First-principles data

SnSi₂Ge₃ [P3m1, No. 156], +0.5% uniaxial deformation along [0001] by SevenNet-l3i5 (machine-learned potential) → cell volume per atom 24.2 A^3/atom
ordered Mg₀.₅Zn₀.₅O [C2/m, No. 12] by SevenNet-0 (machine-learned potential) → cell volume per atom 9.9 A^3/atom
Cd3Ta [I4/mmm], at 8 GPa by PET-MAD-S 1.6 (machine-learned potential) → cell volume per atom 18.3 A^3/atom
Sr2ZrHfO6 [Pmm2] by SevenNet-0+D3(BJ) (machine-learned potential) → cell volume per atom 14.3 A^3/atom
BaO₂ [Cmmm, No. 65] by MACE-MPA-0 (machine-learned potential) (remark: doubtful: it relaxed to a cell whose proportions differ from the given one's by over 8%) → cell volume per atom 19.3 A^3/atom; vs experiment: BaO2 (I4/mmm): volume = 16.33 Å³/atom (diffraction)
Ru4GeSi3 [R3] by PBE → cell volume per atom 13.6 A^3/atom
monoclinic WO₃ [P2₁/c, No. 14] by PET-MAD-S 1.6 (machine-learned potential) → cell volume per atom 13.6 A^3/atom; vs experiment: volume = 13.22 Å³/atom (diffraction)
MoCr₂Tl₁₂ [Cm, No. 8] by PBE → cell volume per atom 26.9 A^3/atom
Co₃Ni₂Si₁₀ [C2/m, No. 12], -2% uniaxial deformation along [100] by PET-OMat-S (machine-learned potential) → cell volume per atom 12.8 A^3/atom
AuAg₂CuIn [R3m, No. 160], at 4 gigapascals by PET-MAD-S 1.6 (machine-learned potential) → cell volume per atom 16.8 A^3/atom
Ca₂CdSnCl₈ [P4mm, No. 99], at 3 gigapascals by LDA → cell volume per atom 23.7 A^3/atom
NaCl-type CrC by LDA → cell volume per atom 8.0 A^3/atom